{"compound": "In2O3", "space_group": "Pnnm", "method": "r2SCAN", "mean atomic volume [Å^3/atom]": 18.0, "measured": "In2O3 (R-3c): volume 12.61 Å³/atom (diffraction)"}
{"compound": "2-MnP4", "system": "biaxially strained by +2% in the (010) plane, cell otherwise fixed", "method": "HSE06", "theoretical E_gap [eV]": 1.57, "measured": "unstrained MnP4 (monoclinic 8-layer (8L), C2/c): band gap 0.28 eV (single crystal, thermal gap, twice the resistivity activation energy, resistivity vs temperature)"}
{"compound": "Lu3S2", "space_group": "R-3m", "method": "PBEsol", "lowest q = 0 optical phonon frequency ν_opt (minus sign if imaginary) [cm^-1]": 76.97}
{"compound": "ZnTaN2", "space_group": "P4/mmm", "method": "PET-OMat-S (machine-learned potential)", "mean atomic volume [Å^3/atom]": 10.5}
{"compound": "LaSeO3F", "space_group": "P2_1/m", "method": "BEEF-vdW", "mean atomic volume [Å^3/atom]": 20.2}
{"compound": "BaPtSnSi2", "space_group": "I4mm", "method": "HSE06", "theoretical E_gap [eV]": 0.00}
{"compound": "Na2PbHgCl6", "space_group": "R3", "method": "r2SCAN", "remark": "without LO-TO splitting", "highest Γ-point phonon frequency [cm^-1]": 240}
{"compound": "ordered In0.5Ga0.5As0.25Sb0.25P0.5", "space_group": "Pm", "method": "r2SCAN+SOC", "mean atomic volume [Å^3/atom]": 25.6}
{"compound": "ordered WS0.75Se1.25", "space_group": "P3m1", "system": "(0001) plane strained biaxially by -1.2%", "method": "r2SCAN+D3(BJ)", "lowest q = 0 optical phonon frequency ν_opt (minus sign if imaginary) [cm^-1]": 16.39}
{"compound": "CoB", "space_group": "P-6m2", "system": "constrained to the RuB lattice", "method": "LDA", "density of states within about 0.2 eV of the Fermi energy [states/eV per atom]": 0.766, "mean magnitude of the group velocity on the Fermi surface [10⁵ m/s]": 2.504, "largest local magnetic moment (spin contribution) [Bohr magnetons]": 0.000}
{"compound": "RuCoGa2", "space_group": "P4/mmm", "method": "r2SCAN", "resistivity ρ at 300 K [μΩ cm]": 5.1}
{"compound": "IrAg7", "space_group": "Fm-3m", "system": "(001) plane strained biaxially by -1.5%", "method": "HSE06", "lowest q = 0 optical phonon frequency ν_opt (minus sign if imaginary) [cm^-1]": 69.54}
{"compound": "orthorhombic Ba2In2O5", "system": "(001) plane strained biaxially by +1%", "method": "HSE06", "theoretical E_gap [eV]": 2.13, "measured": "Ba2In2O5 (Ima2): optical gap 2.94 eV (at an unstated temperature, by diffuse reflectance spectroscopy, on a polycrystal)"}
{"compound": "Ti2NbMo3N6", "space_group": "R3", "method": "PET-OMat-S (machine-learned potential)", "lowest q = 0 optical phonon frequency ν_opt (minus sign if imaginary) [cm^-1]": 157.2}
{"compound": "RbI", "space_group": "F-43m", "method": "PBEsol", "mean atomic volume [Å^3/atom]": 68.5, "measured": "RbI (Fm-3m): volume 49.47 Å³/atom (diffraction)"}
{"compound": "TaWN", "space_group": "P4/nmm", "method": "HSE06", "density of states within about 0.2 eV of the Fermi energy [states/eV per atom]": 0.217, "modulus of rigidity (Hill average) [GPa]": 205.5, "aggregate Young's modulus Y (VRH) [GPa]": 516.1, "single-crystal elastic constant C11 [GPa]": 653.8, "single-crystal elastic constant C12 [GPa]": 224.7, "single-crystal elastic constant C13 [GPa]": 201.1}
{"compound": "SrRhGe3", "space_group": "I4mm", "system": "pressure: 5 GPa", "method": "PBEsol", "lowest q = 0 optical phonon frequency ν_opt (minus sign if imaginary) [cm^-1]": 108.0}
{"compound": "InGa4AlSb6", "space_group": "P3m1", "system": "-4.5% uniaxial strain along [11-20]", "method": "PBEsol", "remark": "without LO-TO splitting", "highest Γ-point phonon frequency [cm^-1]": 324}
{"compound": "BiNbO4", "space_group": "P2/c", "system": "constrained to the InNbO4 lattice", "method": "HSE12s+SOC", "theoretical E_gap [eV]": 2.95, "measured": "BiNbO4 (Pnna): optical gap 3.08 eV (at an unstated temperature, by diffuse reflectance, on a polycrystal)"}
{"compound": "Cd2ZnSe3", "space_group": "Imm2", "method": "Stillinger-Weber (force field)", "mean atomic volume [Å^3/atom]": 25.9}
{"compound": "ZrTiPd", "space_group": "P4/nmm", "system": "(001) plane strained biaxially by +1.6%", "method": "PBEsol", "lowest q = 0 optical phonon frequency ν_opt (minus sign if imaginary) [cm^-1]": 87.95}
{"compound": "ordered Mg0.4Cd0.6Se", "space_group": "R-3m", "system": "shear strain of +5.4% between the [1-100] and [11-20] directions", "method": "HSE06", "remark": "without LO-TO splitting", "highest Γ-point phonon frequency [cm^-1]": 303}
{"compound": "LiNi2Ge", "space_group": "Immm", "method": "PET-OMat-S (machine-learned potential)", "mean atomic volume [Å^3/atom]": 11.4}
{"compound": "Sc4Au3In", "space_group": "R-3m", "system": "pressure: 3 GPa", "method": "r2SCAN", "lowest q = 0 optical phonon frequency ν_opt (minus sign if imaginary) [cm^-1]": 24.43}
{"compound": "Mg3CdZn2S6", "space_group": "P3m1", "method": "HSE06", "theoretical E_g^dir [eV]": 3.005}
{"compound": "YSF", "space_group": "Pnma", "system": "-2% biaxial strain in the (001) plane", "method": "HSE06", "theoretical E_g^dir [eV]": 4.556}
{"compound": "ordered In0.6Ga0.2Al0.2P", "space_group": "Cm", "system": "pressure: 4 GPa", "method": "PBEsol", "mean atomic volume [Å^3/atom]": 22.1}
{"compound": "V4SiS8", "space_group": "F-43m", "system": "constrained to the V4SiSe8 lattice", "method": "HSE06", "theoretical E_gap [eV]": 0.00}
{"compound": "SnTe3", "space_group": "P4/mmm", "method": "MS-PBEl", "mean atomic volume [Å^3/atom]": 31.7}
{"compound": "B3N2P", "space_group": "I-4m2", "system": "(110) plane strained biaxially by +1.5%", "method": "PBEsol", "remark": "doubtful: two programs disagree under PBEsol", "isotropic average of the lattice thermal conductivity tensor at 300 K [W/mK]": 158.9, "lattice contribution to the thermal conductivity normal to the c axis at 300 K [W/mK]": 180.2, "mean κ_lat of the monoisotopic crystal at T = 300 K [W/mK]": 173.0}
{"compound": "LaWN3", "space_group": "Pmc21", "method": "HSE06", "formation energy per atom [eV per atom]": -1.02}
{"compound": "TaNbO2I6", "space_group": "Cm", "method": "PBEsol", "remark": "doubtful: it includes the strain energy of another functional's geometry", "mixing energy relative to NbOI3 and TaOI3 in the C2/m structure [meV atom⁻¹]": -0.226}